Calculated properties

When Sr<sub>2</sub>AgInO<sub>4</sub> (P4/mmm) is calculated with GGA-PBE, the formation enthalpy is -1.78 eV atom⁻¹. When W<sub>2</sub>Ta<sub>2</sub>Se<sub>7</sub>Te (Pm) is calculated with r2SCAN+D3(BJ), the mass per unit volume is 8.899 g cm⁻³, the mean nearest-neighbour distance is 2.562 Å, the lattice parameter a is 5.906 Å, the unit cell dimension b is 3.408 Å, the c-axis lattice parameter is 13.07 Å and the conventional unit-cell parameter β is 90.08 degrees. We ran PBE+U on Tl<sub>2</sub>NiVO<sub>4</sub> (Imma) and found that its net spin moment is 0.37 μB per atom. When Mn<sub>3</sub>SbO<sub>4</sub>F<sub>3</sub> (R3) is calculated with PBE+U, the average volume per atom is 22.5 Å3/atom. When GaAlP<sub>2</sub> (Cm) is calculated with GGA-PBEsol, the average volume per atom is 20.3 Å3/atom. When double perovskite Cs<sub>2</sub>AgInBr<sub>6</sub> is calculated with DFT-LDA, the theoretical band gap E<sub>g</sub> is 0.00 eV. In the lab, it shows an optical gap of 2.36 eV (powder, diffuse reflectance). When K<sub>2</sub>PtC<sub>2</sub> (P-3m1) is calculated with CHGNet 0.3.0 (machine-learned potential), the average volume per atom is 24.2 Å3/atom. We ran DFT-LDA on AgBiF<sub>4</sub> (R-3m) and found that its effective mass of electrons is 0.80 m₀. When HfTi<sub>4</sub>Nb<sub>2</sub>N<sub>7</sub> (R3m) is calculated with r²SCAN, the theoretical band gap E<sub>g</sub> is 0.00 eV. We ran GGA-PBEsol on NbTaN2 (P-3m1) (on the lattice of HfTaN2) and found that its theoretical band gap E<sub>g</sub> is 0.00 eV. When Ho<sub>2</sub>Ni<sub>7</sub>CdP<sub>3</sub> (I-4m2) is calculated with GGA-PBE, the formation enthalpy is -0.73 eV atom⁻¹. When Cd<sub>3</sub>B<sub>2</sub>Pb<sub>3</sub>C<sub>2</sub> (P-6m2) (keeping the Cd<sub>3</sub>B<sub>2</sub>Ge<sub>3</sub>C<sub>2</sub> lattice) is calculated with GGA-PBE, the theoretical band gap E<sub>g</sub> is 0.00 eV.